SrLaCu2Ge12 (strontium lanthanum copper germanide) in I4/mmm, -1% (100) biaxial strain by PET-OMat-S (machine-learned potential) → V/N 20.9 Å³ per atom
intermetallic LuAu2Sn in Fm-3m by DFT-r2SCAN (remark: doubtful: it includes the strain energy of another functional's geometry) → formation energy -0.64 eV per atom
IrCuS4 (iridium copper sulfide) in Cmmm by vdW-DF → V/N 19.6 Å³ per atom
Mg2CdHgSe4 (magnesium cadmium mercury selenide) in I-42m by HSEsol → V/N 26.9 Å³ per atom
MnSnSe4 (manganese tin selenide) in P2/m, 90° spin-spiral state by HISS → largest single-site spin moment (m_max) 3.891 μB
CaMnRhP2 (calcium manganese rhodium phosphide) in I-4m2 by MACE-MPA-0 (machine-learned potential) → compression modulus 87 GPa
intermetallic PuNi5 in P6/mmm, +0.5% (0001) biaxial strain by DFT (LDA) → V/N 12.6 Å³ per atom; vs measured: unstrained PuNi5 (P6/mmm): volume = 13.62 Å³/atom (diffraction)
MoAl2 in I4/mmm, on the lattice of CoAl2 by DFT-HSE06 → DOS near E_F (about ±0.2 eV) 0.679 states/eV per atom, mean carrier speed at the Fermi energy 3.912 10⁵ m/s